Calculated properties

Q: What does PBE+U give for Zn3Cr4O6F6 (I-43m)?
A: The formation energy is -2.05 eV/atom.

Task: estimate the PBEsol result for HfPbLi₂Se₄ (Pmm2) (at 1 GPa).
Answer: mean electron effective mass 0.40 m_e

Task: estimate the PET-OMat-S (machine-learned potential) result for Ag2ZnHgAs2S6 (P1) (remark: without LO-TO splitting).
Answer: highest zone-center phonon frequency 359 cm-1

Q: What does PBEsol give for ordered PbZr₀.₅Ti₀.₅O₃ (R3m) ((0001) in-plane biaxial strain of +0.8%)?
A: The strain normal to the (0001) plane is -0.622 %.

Q: What does PBEsol give for Ca3Mn2O7 (Cmc21) (+3% uniaxial strain along [001], other dimensions held) (remark: doubtful)?
A: The hole mass (harmonic mean over directions) is 4.737 m_e.

Q: What does SevenNet-0 (machine-learned potential) give for NiGaAs (F-43m) (remark: without LO-TO splitting)?
A: The highest zone-center phonon frequency is 191 cm-1.

Q: What does PBE+D3(BJ) give for rhombohedral Sb₂Se₃?
A: The volume is 26.2 Å³/atom.
As measured, Sb2Se3 (Pnma) has a volume of 26.92 Å³/atom (diffraction).

Q: What does PET-OMAD-S+D3(BJ) (machine-learned potential) give for ordered W₀.₅Mo₀.₅Se₁.₇₅Te₀.₂₅ (Pm) ((001) in-plane biaxial strain of +1%)?
A: The energy relative to the unstrained cell is 2.727 meV/atom and the mean in-plane stress, positive in tension is 2.235 GPa.

Q: What does PBE give for In₄Sb₃N (P4̄3m)?
A: The density of states within about 0.2 eV of the Fermi level is 0.389 states/eV per atom.

Q: What does r2SCAN give for AlIn₂P₃ (P3m1)?
A: The volume is 23.9 Å³/atom.

Q: What does r2SCAN give for Ti₂ScLuO₇ (C2)?
A: The lattice constant a is 6.491 Å, the lattice constant b is 9.087 Å, the lattice constant c is 5.202 Å, the density is 4.705 g/cm³ and the mean distance to the nearest neighbour is 1.888 Å.

Task: estimate the MACE-MPA-0 (machine-learned potential) result for ordered Ba₀.₅Ca₀.₅F₂ (R3̄m) ((112̄0) in-plane biaxial strain of +1.5%).
Answer: energy relative to the unstrained cell 1.971 meV/atom and mean in-plane stress, positive in tension 1.196 GPa